Simulation summary

Formula & Symmetry & Case & Method & Remark & Result & observed \\
\hline
orthorhombic TiNb$_{4}$N$_{5}$ & Immm & - & PET-MAD-S 1.6 (machine-learned potential) & - & lowest optical-branch frequency at the BZ center (negative for an imaginary mode) -34.12 cm-1 & - \\
monoclinic InGa$_{5}$P$_{6}$ & Cm & - & MACE-MPA-0+D3(BJ) (machine-learned potential) & - & Voigt–Reuss–Hill shear modulus 39.67 GPa; VRH-averaged elastic modulus E 102.8 GPa & - \\
Hf2SnO6 & P-3m1 & - & r²SCAN & - & mean atomic volume 10.8 A^3/atom & - \\
tetragonal GeAs$_{2}$S$_{2}$Te$_{2}$ & I-4m2 & - & LAK & - & density of states N(E) averaged over approximately E$_{F}$ ± 0.2 eV 0.322 states/eV per atom & - \\
tetragonal CsAgF$_{3}$ & I4/mcm & +2.4% biaxial strain parallel to (001) & vdW-DF-cx & - & calculated band gap E$_{g}$ 0.00 eV & - \\
SrGa2 & P6/mmm & - & r²SCAN & - & formation energy from the elements -0.61 eV per atom & - \\
hexagonal close-packed vanadium metal & - & - & r²SCAN & - & mean atomic volume 13.7 A^3/atom & V (Im-3m): volume = 13.88 Å³/atom (diffraction) \\
hexagonal WSTe & P6$_{3}$mc & - & MACE-MPA-0 (machine-learned potential) & doubtful: it includes the strain energy of another functional's geometry & formation energy from the elements -0.37 eV per atom & - \\
rhombohedral Zn$_{2}$SnSiO$_{6}$ & R3 & - & PBE0@PBE & - & calculated band gap E$_{g}$ 4.93 eV & - \\
Ni2AsSb & P-6m2 & - & PBE & - & lowest optical-branch frequency at the BZ center (negative for an imaginary mode) 113.3 cm-1 & - \\
trigonal Ru$_{2}$Ni & P-3m1 & - & PET-OMat-S (machine-learned potential) & without LO-TO splitting & highest phonon wavenumber at q = 0 (without LO–TO splitting) 241 cm-1 & - \\
tetragonal WNbCo$_{6}$ & P4/mmm & - & PBEsol & - & formation energy from the elements -0.16 eV per atom & - \\
orthorhombic BaPbRu$_{2}$O$_{6}$ & Imm2 & - & AM05 & - & density of states N(E) averaged over approximately E$_{F}$ ± 0.2 eV 0.565 states/eV per atom; spin polarization near the Fermi level -1.96 %; max. atomic spin moment m$_{s}$ 1.087 μB & - \\
tetragonal GeSn$_{2}$N$_{4}$ & I-42d & P = 4 GPa & PBE & - & a-axis length 7.279 angstrom; cell parameter along the c axis 6.777 angstrom; ρ 6.771 g/cm^3; average nearest-neighbour interatomic distance 1.933 angstrom; distance from tin to the closest atom in its first coordination shell 2.096 angstrom; largest Sn–ligand distance in the first coordination shell 2.136 angstrom & - \\
cubic In$_{4}$SbP$_{3}$ & P-43m & - & LDA & - & calculated band gap E$_{g}$ 0.00 eV & - \\
1T-platinum(IV) sulfide & P-3m1 & -2.4% biaxial strain parallel to (0001) & PBE & - & calculated smallest direct gap 0.829 eV & - \\
GaBAsP & R3m & -0.75% uniaxial strain along [1-100] & LDA & - & calculated band gap E$_{g}$ 0.51 eV & - \\
trigonal W$_{2}$Mo & P-3m1 & +0.75% biaxial strain parallel to (0001) & WC & - & density of states N(E) averaged over approximately E$_{F}$ ± 0.2 eV 0.505 states/eV per atom; mean Fermi speed 7.780 10⁵ m/s & - \\
rhombohedral Y$_{3}$ScO$_{6}$ & R-3 & - & PBEsol & - & calculated smallest direct gap 4.556 eV & - \\
orthorhombic WMo$_{3}$S$_{8}$ & Pmm2 & under biaxial strain of +1.5% in the (010) plane, other dimensions fixed & GFN1-xTB (tight binding) & doubtful: it relaxed to a cell whose proportions differ from the given one's by over 8% & calculated smallest direct gap 1.079 eV & - \\
cementite (triiron carbide) & - & uniaxial strain ∥ [001]: +2% & PBE & - & density of states N(E) averaged over approximately E$_{F}$ ± 0.4 eV 0.859 states/eV per atom; spin polarization near the Fermi level -21.86 %; max. atomic spin moment m$_{s}$ 2.000 μB; total energy per atom referenced to zero strain 2.290 meV/atom; uniaxial stress (+ tensile, − compressive) 4.107 GPa & - \\
Pb4SSeTe2 & Pmm2 & +0.8% biaxial strain in the (001) plane & PBE & - & calculated smallest direct gap 0.508 eV & - \\
trigonal WMoS$_{2}$Se$_{2}$ & P3m1 & - & LDA & doubtful: it includes the strain energy of another functional's geometry & formation energy from the elements -0.85 eV per atom & - \\
tetragonal Ti$_{2}$CrC$_{2}$N & I4mm & - & PBEsol & - & ρ 5.596 g/cm^3; average nearest-neighbour interatomic distance 2.070 angstrom; a-axis length 2.957 angstrom; cell parameter along the c axis 12.61 angstrom; ⟨d$_{NN}$⟩ (Cr site, 6-fold coordination) 2.085 angstrom & - \\